Computed values

Task: estimate the DFT (r2SCAN) result for Nb4Hf4Sr2Ba4O19 [I4/mmm, tetragonal].
Answer: calculated electronic band gap 0.0 eV

Task: estimate the DFT (r2SCAN) result for Cu4YLa [Immm, orthorhombic].
Answer: ρ 6.88 g cm⁻³, cohesion energy 4.15 eV per atom and N(EF) 0.535 per eV per atom

Q: What does DFT (r2SCAN) give for ReW3La3SrN12 [R3, rhombohedral]?
A: The V/N is 13 Å^3/atom.

Q: What does DFT (r2SCAN) give for Ni2H [Pbcn, orthorhombic]?
A: The V/N is 8 Å^3/atom.

Task: estimate the HISS result for calcite-type InBO3.
Answer: calculated electronic band gap at the HISS level 5.81 eV and calculated difference between the lowest direct and fundamental band gaps (E_dir − Eg) in HISS 0.54 eV
Measurements on it find a band gap of 5.4 eV (powder).

Task: estimate the DD-r²SCANH with spin-orbit coupling result for ThCdCsPSe2 [Cmcm, orthorhombic].
Answer: difference between the lowest direct and fundamental band gaps (E_dir − Eg) in DD-r2SCANH 0.02 eV

Task: estimate the DFT (r2SCAN) result for CaLu2ZrS6 [C2/m].
Answer: V/N 25 Å^3/atom

Task: estimate the RPBE result for the Ru3Ta2Te(001) surface [I4/mmm, tetragonal] (slab: large).
Answer: RPBE ΔE_ads(*H) 0.34 eV, E_ads of OOH (RPBE) 4.55 eV and RPBE adsorption energy of H relative to that of OOH -4.22 eV